ordered Cd<sub>0.5</sub>Hg<sub>0.5</sub>S<sub>0.5</sub>Se<sub>0.5</sub> [Pm, No. 6] by DFT-HSE06 => calculated width of the largest electronic gap close to E<sub>F</sub> 0.800 eV, calculated HOMO-LUMO gap 0.800 eV
barium tellurate [P2<sub>1</sub>/c, No. 14] by DFT-HSE06 => calculated width of the largest electronic gap close to E<sub>F</sub> 4.330 eV, calculated HOMO-LUMO gap 4.330 eV
Al<sub>4</sub>In<sub>2</sub>PSb<sub>5</sub> [P1, No. 1], neutral In antisite on the Al site (In<sub>Al</sub>) (site 4 of 4), 24-atom host supercell by DFT-HSE06 => calculated width of the largest electronic gap close to E<sub>F</sub> 1.067 eV, calculated HOMO-LUMO gap 1.067 eV
actinium oxybromide [P4/nmm, No. 129], Se replacing Br (Se<sub>Br</sub>), Se doping level: 25% by DFT-r2SCAN => calculated width of the largest electronic gap close to E<sub>F</sub> 3.459 eV, calculated HOMO-LUMO gap 0.219 eV
Ba6Ni5O15 [R32], Au substituting for Ni (site 2 of 3), 1 in 5 by PBE0 (remark: doubtful) => calculated width of the largest electronic gap close to E<sub>F</sub> 2.399 eV
Sr<sub>3</sub>Sb<sub>2</sub>S<sub>4</sub>Te<sub>2</sub> [R-3m, No. 166] by r2SCAN+D3(BJ) => calculated width of the largest electronic gap close to E<sub>F</sub> 1.010 eV, calculated HOMO-LUMO gap 1.010 eV
Mn<sub>3</sub>Co<sub>2</sub>O<sub>8</sub> [C2/m, No. 12] by HISS => calculated width of the largest electronic gap close to E<sub>F</sub> 3.373 eV, calculated HOMO-LUMO gap 3.373 eV, maximum site-projected spin moment 2.755 Bohr magnetons
zinc telluride [P6<sub>4</sub>22, No. 181] by DD-PBE0 => calculated width of the largest electronic gap close to E<sub>F</sub> 0.993 eV, calculated HOMO-LUMO gap 0.993 eV [experimental value: ZnTe (F-43m): band gap = 2.39 eV (2 K)]
ordered In<sub>0.25</sub>Ga<sub>0.75</sub>P<sub>0.75</sub>Sb<sub>0.25</sub> [Pm, No. 6] by mBEEF => calculated width of the largest electronic gap close to E<sub>F</sub> 0.233 eV, calculated HOMO-LUMO gap 0.233 eV
Ti<sub>3</sub>Ba<sub>4</sub>O<sub>10</sub> [Fmm2, No. 42], Zr replacing Ti (Zr<sub>Ti</sub>) (site 1 of 2), 1/6 substitution by DFT-PBEsol => calculated width of the largest electronic gap close to E<sub>F</sub> 2.304 eV, calculated HOMO-LUMO gap 2.304 eV
Ag<sub>2</sub>BaSiSTe<sub>3</sub> [P1, No. 1], Bi replacing Te (Bi<sub>Te</sub>) (site 3 of 3), Bi doping level: 5.56% by DFT-HSE06 => calculated width of the largest electronic gap close to E<sub>F</sub> 0.536 eV, total spin magnetic moment of the cell 1 Bohr magnetons, maximum site-projected spin moment 0.311 Bohr magnetons
ordered Ga<sub>0.75</sub>Al<sub>0.25</sub>P<sub>0.5</sub>As<sub>0.5</sub> [P-4m2, No. 115], Be replacing Al (Be<sub>Al</sub>), 1/4 substitution by DFT-PBEsol => calculated width of the largest electronic gap close to E<sub>F</sub> 1.219 eV, calculated HOMO-LUMO gap 0.000 eV
calcium carbide-III, Si replacing C (Si<sub>C</sub>) (4-fold site), 1/48 substitution by DFT-HSE06 => calculated width of the largest electronic gap close to E<sub>F</sub> 2.154 eV, calculated HOMO-LUMO gap 2.154 eV
ilmenite zinc metastannate, Cu replacing Sn (Cu<sub>Sn</sub>), 1/8 substitution by r2SCAN0 (remark: doubtful) => calculated width of the largest electronic gap close to E<sub>F</sub> 2.350 eV [experimental value: undoped ZnSnO3 (R-3): band gap = 3.7 eV (powder, optical absorption)]
ordered CuIn<sub>0.5</sub>Al<sub>0.5</sub>S<sub>1.5</sub>Se<sub>0.5</sub> [P1, No. 1], Hg replacing Cu (Hg<sub>Cu</sub>) (site 1 of 2), 1/8 substitution by r2SCAN+rVV10 => calculated width of the largest electronic gap close to E<sub>F</sub> 0.598 eV, calculated HOMO-LUMO gap 0.000 eV
ordered BeHg<sub>0.5</sub>Zn<sub>0.5</sub>S<sub>2</sub> [Cm, No. 8] by r2SCANh => calculated width of the largest electronic gap close to E<sub>F</sub> 2.831 eV, calculated HOMO-LUMO gap 2.831 eV
Cs8Tl4Rh4BrCl23 [P4mm] by r2SCAN+SOC => calculated width of the largest electronic gap close to E<sub>F</sub> 1.648 eV, calculated HOMO-LUMO gap 1.648 eV
NiRbC<sub>2</sub>N<sub>2</sub>Br [I4/mmm, No. 139], neutral Rb monovacancy (V<sub>Rb</sub>), 28-atom host supercell by DFT-PBEsol (remark: doubtful) => calculated width of the largest electronic gap close to E<sub>F</sub> 0.333 eV
Al7P4As3 [Cm], Sb substituting for As (site 1 of 3), 1 in 6 by DFT-HSE06 => calculated width of the largest electronic gap close to E<sub>F</sub> 1.872 eV, calculated HOMO-LUMO gap 1.872 eV
HBiSe<sub>2</sub>O<sub>6</sub>, neutral Se monovacancy (V<sub>Se</sub>) (site 1 of 2) in a sheet, 30-atom host supercell by DFT-HSE06 => calculated width of the largest electronic gap close to E<sub>F</sub> 3.257 eV, calculated HOMO-LUMO gap 3.257 eV, total spin magnetic moment of the cell 2 Bohr magnetons, maximum site-projected spin moment 0.645 Bohr magnetons
SrYCuSe3 [Cmcm], Zn substituting for Cu, 1 in 6 by DFT-HSE06 => calculated width of the largest electronic gap close to E<sub>F</sub> 1.871 eV, calculated HOMO-LUMO gap 0.000 eV
lutetium tantalate [C2/m, No. 12], N replacing O (N<sub>O</sub>) (next to 1 Lu and 2 Ta), 1/24 substitution by TPSSh (remark: doubtful) => calculated width of the largest electronic gap close to E<sub>F</sub> 2.285 eV
HfTiO4 [P21] by DFT-HSE06 => calculated width of the largest electronic gap close to E<sub>F</sub> 4.248 eV, calculated HOMO-LUMO gap 4.248 eV [experimental value: HfTiO4 (orthorhombic, Pbcn): optical gap = 3.42 eV (film, annealed, indirect allowed transition, XPS Hf:Ti 0.38:0.62, optical absorption)]
lithium yttrium tungstate [P2/c, No. 13], neutral W antisite on the Y site (W<sub>Y</sub>), 48-atom host supercell by DFT-HSE06 => calculated width of the largest electronic gap close to E<sub>F</sub> 2.971 eV, calculated HOMO-LUMO gap 1.603 eV, total spin magnetic moment of the cell 3 Bohr magnetons
Zn<sub>4</sub>Cd<sub>3</sub>S<sub>4</sub>Se<sub>3</sub> [R3m, No. 160] by DFT-HSE06 => calculated width of the largest electronic gap close to E<sub>F</sub> 1.761 eV, calculated HOMO-LUMO gap 1.761 eV
SrCrF4 [I4/mcm], Cl substituting for F, 1 in 16 by DFT-HSE06 => calculated width of the largest electronic gap close to E<sub>F</sub> 3.973 eV, calculated HOMO-LUMO gap 3.973 eV, total spin magnetic moment of the cell 16 Bohr magnetons, maximum site-projected spin moment 3.320 Bohr magnetons
ordered In<sub>0.25</sub>Al<sub>0.75</sub>As [I2<sub>1</sub>2<sub>1</sub>2<sub>1</sub>, No. 24], neutral Li interstitial (Li<sub>i</sub>), 32-atom host supercell by r2SCAN+D3(BJ)-ATM => calculated width of the largest electronic gap close to E<sub>F</sub> 1.721 eV, calculated HOMO-LUMO gap 0.000 eV
iron trigallide [P4<sub>2</sub>/mnm, No. 136] by GW (G0W0@r2SCAN) => calculated width of the largest electronic gap close to E<sub>F</sub> 0.404 eV, calculated HOMO-LUMO gap 0.404 eV
bismuth dioxide [Pnna, No. 52] by DFT-HSE06 => calculated width of the largest electronic gap close to E<sub>F</sub> 2.207 eV, calculated HOMO-LUMO gap 2.207 eV [experimental value: BiO2 (monoclinic, C2/c): optical gap = 2.0 eV (powder, UV-Vis diffuse reflectance)]
Ba<sub>4</sub>GeTeI<sub>2</sub> [P2/m, No. 10] by HISS => calculated width of the largest electronic gap close to E<sub>F</sub> 0.449 eV, calculated HOMO-LUMO gap 0.449 eV
GeSi3 [Pmmn] by DSH => calculated width of the largest electronic gap close to E<sub>F</sub> 1.111 eV, calculated HOMO-LUMO gap 1.111 eV
TlCaI<sub>3</sub>, Hg replacing Tl (Hg<sub>Tl</sub>) in a sheet, 1/6 substitution by DFT-PBEsol => calculated width of the largest electronic gap close to E<sub>F</sub> 1.976 eV, calculated HOMO-LUMO gap 0.187 eV